Calculated properties

[HSE] CuCa2O2I2 (I4/mmm): computed band gap = 2.50 eV
[r²SCAN] Rb3MnH6 (Fm-3m): on-site magnetic moment m_Mn = 1.70 μ_B
[r²SCAN] AgCe2Li3S6 (C2/m): centroid of the occupied S 3p PDOS (E_VBM = 0) = -2.51 eV
[r2SCAN+rVV10] vanadium oxytrifluoride (P2_1/c): volume per atom = 12.7 Å^3/atom; vs observed: volume = 13.02 Å³/atom (183 K, diffraction)
[r²SCAN] Rh2Ti4N (Fd-3m): reflectance at 450 nm = 54 %, reflectance at 550 nm = 49 %, reflectance at 633 nm = 49 %, reflectance at 650 nm = 50 %
[r²SCAN] Re2NaK3O9 (P6_3/mmc): electric field gradient (EFG) Vzz at sodium nuclei = -0.052 ×10²¹ V/m², quadrupole asymmetry parameter for sodium = 0.00, Na quadrupolar coupling constant CQ (absolute value) = 0.130 MHz, highest zero-field quadrupole resonance frequency of the Na nuclei = 0.065 MHz, electric field gradient (EFG) Vzz at rhenium nuclei = 14.8 ×10²¹ V/m², quadrupole asymmetry parameter for rhenium = 0.00
[r²SCAN] IrAlBiO6 (P-31c): electric field gradient (EFG) Vzz at bismuth nuclei = -12.7 ×10²¹ V/m², quadrupole asymmetry parameter for bismuth = 0.11, Bi quadrupolar coupling constant CQ (absolute value) = 129 MHz, highest zero-field quadrupole resonance frequency of the Bi nuclei = 21.5 MHz, electric field gradient (EFG) Vzz at aluminum nuclei = 0.28 ×10²¹ V/m², quadrupole asymmetry parameter for aluminum = 0.31
[r²SCAN] lanthanum borate (R3m): NN B–O separation = 1.37 Å, NN La–O separation = 2.43 Å